With PET-OMat-S (machine-learned potential), we obtain for FeCoSi in No. 194 a mean atomic volume of 11.1 A^3/atom.
With DFT (PBEsol), we obtain for Ag3NO3Se in R3c a mean atomic volume of 14.7 A^3/atom.
With WC, we obtain for PtAuBi2 in No. 164 a mean atomic volume of 24.1 A^3/atom.
With DFT (LDA), we obtain for Hf2ZrS5Se in No. 156 a mean atomic volume of 21.1 A^3/atom.
With hybrid DFT (HSE06), we obtain for Pd5NiGe4 in Pm a mean atomic volume of 15.4 A^3/atom.
With PET-OMat-S+D3(BJ) (machine-learned potential), we obtain for ferroelectric orthorhombic hafnium dioxide (uniaxial strain ε = -2.25% along [001]) a mean atomic volume of 10.9 A^3/atom. Experiment gives unstrained HfO2 (P21/c) a volume of 11.53 Å³/atom (diffraction).
Calculations on Hg3Be2S5 in No. 160 (uniaxial strain ε = -2% along [0001]) with DFT (r2SCAN) yield a mean atomic volume of 21.0 A^3/atom.
With r²SCAN+SOC, we obtain for AuCu2Hg in I-4m2 a mean atomic volume of 15.3 A^3/atom.
Calculations on Rh3Co4Ag in No. 25 with DFT (r2SCAN) yield a mean atomic volume of 13.0 A^3/atom.
With DFT (r2SCAN), we obtain for TaNiB in No. 63 (P = 4 GPa) a mean atomic volume of 10.8 A^3/atom.
With DFT (r2SCAN), we obtain for Ti4PdCu in Cmmm a mean atomic volume of 15.7 A^3/atom.
Calculations on WPd2Pt in No. 139 (+1.5% (001) biaxial strain) with EAM (force field) yield a mean atomic volume of 15.8 A^3/atom.